{"compound": "rock-salt PbSe", "space_group": "Fm-3m", "method": "PBE", "electron band mass [mₑ]": 0.13, "observed": "electron mass 0.07 m_e (300 K)"}
{"compound": "trigonal Al2 Ga3 In1 N6", "space_group": "P3m1, No. 156", "method": "PET-MAD-S 1.6 (machine-learned potential)", "elastic modulus C44 [GPa]": 82.49}
{"compound": "tetragonal Cd1 Fe5 O8", "space_group": "I-4m2, No. 119", "method": "PBE+U", "enthalpy of formation [eV per atom]": -1.6}
{"compound": "monoclinic Ba4 Hf1 O8 Sn1", "space_group": "C2/m, No. 12", "method": "SevenNet-0 (machine-learned potential)", "enthalpy of formation [eV per atom]": -2.8}
{"compound": "delafossite CuRhO2", "space_group": "R-3m, No. 166", "method": "GLLB-SC", "calculated direct gap Eg,dir [eV]": 1.983}
{"compound": "β-silicon nitride", "method": "PBE", "ε∞ (isotropic average)": 4.247, "observed": "electronic permittivity 4"}
{"compound": "cubic As4 Si3", "space_group": "I-43d, No. 220", "method": "LDA", "remark": "doubtful", "near-Fermi-level density of states (DOS, window half-width ≈ 0.4 eV) [states/eV per atom]": 0.292}
{"compound": "hexagonal magnesium sulfide", "space_group": "P63mc, No. 186", "system": "+2% biaxial strain in the (0001) plane", "method": "B3LYP", "calculated direct gap Eg,dir [eV]": 4.729}
{"compound": "orthorhombic Al6 As3 P1 Sb2", "space_group": "Pmm2, No. 25", "method": "PET-MAD-S 1.6+D3(BJ) (machine-learned potential)", "enthalpy of formation [eV per atom]": -0.5}
{"compound": "Au3Li", "space_group": "Pm-3m", "method": "optB88-vdW", "enthalpy of formation [eV per atom]": -0.4}
{"compound": "orthorhombic S4 Ti1 W1", "space_group": "Imma, No. 74", "method": "r2SCAN", "distance from sulfur to the furthest atom in its first coordination sphere [Å]": 2.435}
{"compound": "trigonal Ge1 S3 Se1 W1", "space_group": "P3m1, No. 156", "method": "rev-vdW-DF2", "volume per atom [Å³/atom]": 20}
{"compound": "monoclinic Mg1 O2 Zn1", "space_group": "Cm, No. 8", "system": "-1% biaxial strain in the (010) plane", "method": "PBEsol", "volume per atom [Å³/atom]": 12}
{"compound": "Ge2ZrTiO6", "space_group": "Fm-3m", "method": "PBE", "remark": "doubtful", "harmonic mean of the directional hole effective masses [mₑ]": 1.615}
{"compound": "tetragonal Fe2 Ni3 Pt3", "space_group": "P-4m2, No. 115", "method": "PET-OMat-S (machine-learned potential)", "elastic modulus C44 [GPa]": 111.6, "VRH Poisson's ratio": 0.113, "aggregate compressional wave velocity VP [km s⁻¹]": 3.813, "transverse wave speed cT in a polycrystalline solid [km s⁻¹]": 2.519, "Debye temperature ΘD from the average sound velocity [K]": 349.1}
{"compound": "orthorhombic Al2 As2 In1 P1", "space_group": "Imm2, No. 44", "system": "-1.2% biaxial strain in the (010) plane", "method": "PBE", "volume per atom [Å³/atom]": 24}